Simulation summary

- BN (F-43m): r²SCAN mean atomic volume 5.9 Å^3/atom [experiment: volume 5.91 Å³/atom (diffraction)]
- orthorhombic LaRh (Cmcm, orthorhombic): r2SCAN+D3 mean atomic volume 23.1 Å^3/atom
- rock-salt KBr (Fm-3m): r2SCAN+rVV10, at 300 K with vibrations mean atomic volume 36.1 Å^3/atom [experiment: volume 35.94 Å³/atom (diffraction)]
- KAg2PS4 (I-42m): HSEsol mean atomic volume 22.1 Å^3/atom [experiment: volume 22.56 Å³/atom (diffraction)]
- alpha-GeTe (R3m): BLYP mean atomic volume 34.1 Å^3/atom [experiment: GeTe (Fm-3m): volume 27.16 Å³/atom (diffraction)]
- stannite copper cadmium tin selenide: rVV10 mean atomic volume 25.8 Å^3/atom [experiment: volume 24.26 Å³/atom (diffraction)]
- hexagonal YGa2 (P6/mmm, hexagonal): BEEF-vdW mean atomic volume 21.3 Å^3/atom [experiment: volume 21.10 Å³/atom (diffraction)]
- rutile (titanium dioxide): PBE mean atomic volume 10.7 Å^3/atom [experiment: volume 10.39 Å³/atom (diffraction)]